DFT results

delafossite AgAlO2 in R-3m (-1.5% uniaxial strain along [1-100]) was studied in r²SCAN, where its strain energy Es equals 2.441 meV atom⁻¹ and its stress along the uniaxial loading direction (positive for tension) equals -4.544 GPa.
Cu2InMnSe4 in I-42m was studied in PET-OMat-S (machine-learned potential), where its elastic stiffness coefficient c44 equals 21.81 GPa, its Poisson's ratio νH in the Hill approximation equals 0.373, its longitudinal wave velocity of the polycrystalline aggregate equals 3.790 km s⁻¹, its transverse wave speed cT in a polycrystalline solid equals 1.704 km s⁻¹ and its Debye temperature from elastic constants equals 199.0 K.
Within HISS+SOC, PbHg2ZnS4 in R3m (lattice parameters set to CdHg2ZnS4 values) is found to have a computed direct band gap of 1.977 eV.
Within r²SCAN, Sr2AlO3H in I4mm (biaxially strained by +3% in the (110) plane) is found to have a strain energy Es of 16.16 meV atom⁻¹ and a mean in-plane stress σ∥ (positive = tensile) of 6.194 GPa.
Within vdW-DF2, Cu3Au-type PtCu3 is found to have a cell volume per atom of 14 A^3/atom.
Within r²SCAN+D3(BJ), tin ditelluride (SnTe2) in R-3m is found to have a density of electronic states g(E) within roughly 0.2 eV on either side of the Fermi level of 0.533 states/eV per atom and a mean Fermi speed of 5.030 10⁵ m/s.
Ag2AlGaSSe3 in P1 was studied in DFT-LDA, where its cell volume per atom equals 23 A^3/atom.
Ti4NiPt3Ge4 in P-43m was studied in GGA-PBEsol, where its longitudinal wave velocity of the polycrystalline aggregate equals 5.256 km s⁻¹, its transverse wave speed cT in a polycrystalline solid equals 2.736 km s⁻¹ and its Debye temperature from elastic constants equals 357.1 K.
Within r²SCAN, Pt4ZnGa3Ge4 in P-43m is found to have a cell volume per atom of 18 A^3/atom.
Si5C3Ge2 in I-4m2 (+1.6% biaxial strain in the (001) plane, other dimensions held) was studied in HISS, where its mean in-plane stress σ∥ (positive = tensile) equals 5.788 GPa.
Cs2Na3LiAsP in Pm was studied in SG4, where its formation energy equals -0.3 eV per atom.
Within r²SCAN, HgMg3Se3Te in P3m1 (+1.2% biaxial strain in the (11-20) plane) is found to have a cell volume per atom of 29 A^3/atom.
Within PET-OMat-S (machine-learned potential), Cu2ZnGeSe3Te in Cm is found to have a formation energy of -0.3 eV per atom.
Hf3SSe4Te in P3m1 was studied in r²SCAN+D3(BJ), where its lowest optical phonon frequency at Γ (imaginary shown as negative) equals 17.36 cm⁻¹.
Within HSE, Ag2SnS2Te in Cmc21 is found to have a formation energy of -0.3 eV per atom.
Within GGA-PBEsol, MgCd4O5 in I-4 is found to have a formation energy of -1.3 eV per atom.
Within PET-OMAD-S (machine-learned potential), Ta3GeC in Cmcm is found to have a GH of 96.44 GPa, a modulus of elasticity (Hill average) of 252.2 GPa, a Poisson's ratio νH in the Hill approximation of 0.308, a longitudinal wave velocity of the polycrystalline aggregate of 4.891 km s⁻¹, a transverse wave speed cT in a polycrystalline solid of 2.578 km s⁻¹ and a Debye temperature from elastic constants of 353.0 K.
SrScPd2Al in I-4m2 was studied in r²SCAN, where its cell volume per atom equals 22 A^3/atom.
In2Al3GaAs4P2 in Cm was studied in GGA-PBEsol, where its cell volume per atom equals 24 A^3/atom.
Within GGA-PBEsol, scandium oxide (Sc2O3) in R-3 is found to have an elastic stiffness coefficient c33 of 204.1 GPa, an elastic stiffness coefficient c44 of 68.03 GPa, a Poisson's ratio νH in the Hill approximation of 0.266, a longitudinal wave velocity of the polycrystalline aggregate of 8.343 km s⁻¹, a transverse wave speed cT in a polycrystalline solid of 4.714 km s⁻¹ and a Debye temperature from elastic constants of 678.0 K. In the lab, Sc2O3 (Ia-3) shows a Poisson's ratio of 0.288 (polycrystal, 99.8% dense, ultrasonic pulse-echo), a longitudinal speed of sound of 8.8 km/s (at room temperature, by ultrasonic pulse-echo, on a polycrystal) and a transverse speed of sound of 4.801 km/s (polycrystal, 99.8% dense, ultrasonic pulse-echo).
Within GGA-PBEsol, beta-silicon nitride in P63/m (-1% uniaxial strain parallel to [0001]) is found to have a cell volume per atom of 10 A^3/atom. Measurements on unstrained Si3N4 (P63/m) find a volume of 10.40 Å³/atom (295 K, diffraction).
InGa3O6 in Cm was studied in GGA-PBEsol, where its computed bandgap equals 1.8 eV. In the lab, In0.5Ga1.5O3 (alloy, monoclinic beta-Ga2O3 type (dominant), C2/m) shows a band gap of 4.55 eV (film).
Within PET-OMat-S (machine-learned potential), MgCd2Hg2Se5 in I-4m2 is found to have a cell volume per atom of 30 A^3/atom.
Within GGA-PBEsol, Al4NPAs2 in P-42m (under biaxial strain of +2% in the (001) plane, other dimensions fixed) (remark: without LO-TO splitting) is found to have an ω_max(Γ) of 465 cm⁻¹.
Within HSE, PbSnTe2 in R3m (-1.2% uniaxial strain parallel to [1-100]) is found to have a mean transverse normal strain of 0.411 %.
Ta6O in C2/m (P = 10 GPa) was studied in GGA-PBEsol, where its cell volume per atom equals 15 A^3/atom.
Within BLYP, molybdenum trifluoride (MoF3) in R-3c (remark: not the ground state) is found to have a net spin moment of 0.8 μB/atom.
Ga3NPAs in P3m1 was studied in vdW-DF-cx, where its computed bandgap equals 0.0 eV.
Within PET-OMAD-S (machine-learned potential), In2GaSb3 in I-4m2 is found to have a GH of 22.13 GPa, a modulus of elasticity (Hill average) of 56.93 GPa, an elastic stiffness coefficient c11 of 78.04 GPa, an elastic stiffness coefficient c12 of 21.06 GPa, an elastic stiffness coefficient c13 of 34.81 GPa and an elastic stiffness coefficient c33 of 61.46 GPa.
Within GGA-PBEsol, Ba2La4SO7 in R3m is found to have a GH of 17.77 GPa, a modulus of elasticity (Hill average) of 49.69 GPa, a highest zone-center phonon frequency of the computed cell of 457.4 cm⁻¹, a Poisson's ratio νH in the Hill approximation of 0.398, a longitudinal wave velocity of the polycrystalline aggregate of 4.376 km s⁻¹ and a transverse wave speed cT in a polycrystalline solid of 1.799 km s⁻¹.
Sc6AlN7 in Immm (biaxially strained by +1.6% in the (001) plane) was studied in PET-OMAD-S (machine-learned potential), where its cell volume per atom equals 11 A^3/atom.
MoW2 in Cmme was studied in r²SCAN, where its density of electronic states g(E) within roughly 0.2 eV on either side of the Fermi level equals 0.466 states/eV per atom, its ħω_p (directional average) equals 7.528 eV and its direction-averaged ρλ equals 8.058 10⁻¹⁶ Ω m².